DFT results

Calculations on SiSeS (I212121) with DFT-PBEsol yield a volume of 23.5 Å³ per atom.
With DFT (LDA), we obtain for zinc metastannate (C2/m) a volume of 12.5 Å³ per atom.
Calculations on ordered W0.4Mo0.6 (C2/m) with MACE-MPA-0 (machine-learned potential) yield a volume of 15.8 Å³ per atom.
Calculations on V3IrO8 (vanadium iridium oxide) (P2/m) with PET-OMat-S (machine-learned potential) (remark: doubtful: it relaxed to a cell whose proportions differ from the given one's by over 8%) yield a volume of 10.5 Å³ per atom.
Calculations on ordered Ba0.5Ca0.5ZrO3 (Imm2) with MACE-MPA-0 (machine-learned potential) yield a volume of 14.5 Å³ per atom.
Calculations on Sn3Si5 (Cm) with DFT-r2SCAN yield a volume of 25.1 Å³ per atom.
Calculations on silver (R-3m) with SCC-DFTB (tight binding) yield a volume of 19.3 Å³ per atom. In experiments on Ag (Fm-3m), the volume is 17.05 Å³/atom (293 K, diffraction).
Calculations on Mo2TaW3B2P2 (Pm) with PET-OMAD-S (machine-learned potential) yield a volume of 12.8 Å³ per atom.
Calculations on Sn4GeC3 (P-43m) with DFT-r2SCAN yield a volume of 18.9 Å³ per atom.
Calculations on lacunar spinel GaV4S8 (F-43m) with DFT-PBEsol yield a volume of 16.7 Å³ per atom. Experimentally, it has a volume of 17.34 Å³/atom (diffraction).
Calculations on indium sulfide (R-3c) with DFT-PBE yield a volume of 22.9 Å³ per atom. Experimentally, it has a volume of 21.83 Å³/atom (diffraction).
With DFT-r2SCAN, we obtain for TaZrTi2Ge4Si4 (C222) a volume of 15.6 Å³ per atom.
Calculations on rock-salt potassium fluoride with r²SCAN+D3(BJ)-ATM yield a volume of 18.5 Å³ per atom. Experimentally, it has a volume of 19.11 Å³/atom (diffraction).
With PBE+D3(BJ), we obtain for Ga2SSe (P-6m2) a volume of 23.0 Å³ per atom.
With PET-OMat-S (machine-learned potential), we obtain for In2Zr2CN3 (P4/mmm) a volume of 12.9 Å³ per atom.
Calculations on hexagonal-diamond germanium with PET-OMAD-S (machine-learned potential) yield a volume of 22.8 Å³ per atom. As measured, Ge (Fd-3m) has a volume of 22.63 Å³/atom (298 K, diffraction).